{"compound": "trigonal ordered Ga0.5Al0.5P(11-20)", "space_group": "#156", "system": "7.8 Å thick film", "method": "LAK", "E_vac − E_VBM [eV]": 6.09}
{"compound": "TiO2-II(001)", "space_group": "#60", "system": "4.9 Å thick film", "measured": "TiO2 (Pbcn): band gap = 3.18 eV (powder, nanostructure, valence-loss EELS and UV-VIS diffuse reflectance)", "method": "HSE06", "calculated energy gap [eV]": 3.99}
{"compound": "orthorhombic intermetallic TiCu2(001)", "space_group": "#63", "system": "4.4 Å thick film", "method": "r2SCAN", "density of states within about 0.2 eV of the Fermi energy [states/eV per atom]": 0.635}
{"compound": "GaAl4PSb4", "space_group": "R3m", "system": "(11-20) surface, 8.5 Å film", "method": "r2SCAN", "EA [eV]": 4.17}
{"compound": "rock-salt MgS(001)", "system": "7.8 Å thick film", "method": "PBEsol", "surface energy [J/m^2]": 0.51}
{"compound": "orthorhombic intermetallic CoCuAl2", "space_group": "#26", "method": "SevenNet-0 (machine-learned potential)", "lowest q = 0 optical phonon frequency ν_opt (minus sign if imaginary) [1/cm]": 92.25}
{"compound": "PtLi2H2", "space_group": "I4/mmm", "method": "LDA", "atomic volume [Å^3/atom]": 9.2}
{"compound": "tin oxide (SnO2)", "system": "film with its surfaces parallel to the (100) planes, roughly 11 Å in thickness, outermost O sites occupied by S", "method": "r2SCAN", "calculated energy gap [eV]": 0.00}